Formula  Space group  Method  Remark  Result  experiment
Sn$_{2}$SO$_{4}$F$_{2}$  C2/c, monoclinic  r²SCAN+rVV10  -  total magnetic moment per atom 0.00 μB/atom  -
α-CsReO4  I41/amd  the Bethe-Salpeter equation (on r²SCAN's bands, from G0W0's gap)  -  calculated first bright exciton energy (based on the G0W0 gap) 4.82 eV  -
CdMgGeSe$_{4}$  I-4, tetragonal  DFT (r2SCAN)  -  total magnetic moment per atom 0.00 μB/atom  -
BiKSe$_{2}$  R-3m, rhombohedral  r²SCAN, of the electrons alone  -  real part of the refractive index 2.855; birefringence δ 0.918  -
AuNaF$_{4}$  I4/mcm, tetragonal  DFT (r2SCAN)  without LO-TO splitting  highest phonon wavenumber at q = 0 (without LO–TO splitting) 580 cm⁻¹  -
BiCaI  Cmcm, orthorhombic  DFT (r2SCAN)  -  width of the transparency window above the lowest plasmon 0.03 eV; width of the photon-energy interval showing hyperbolic behaviour 2.05 eV; chroma in the L*a*b* color space 38; CIELAB lightness 73; CIELAB a* 10; color coordinate b* 37  -
Al$_{7}$Be$_{2}$C  P-3m1, trigonal  DFT (r2SCAN)  -  crystallographic density D$_{x}$ 2.68 g/cm³; energy above the convex hull of competing phases 122 meV per atom; atomisation energy per atom 4.00 eV atom⁻¹; D(E$_{F}$) 0.29 per eV per atom  -
sulvanite VCu$_{3}$S$_{4}$  P-43m, cubic  hybrid DFT (HSE06)  -  calculated bandgap 2.03 eV  optical gap = 1.3 eV (at an unstated temperature, by infrared absorption)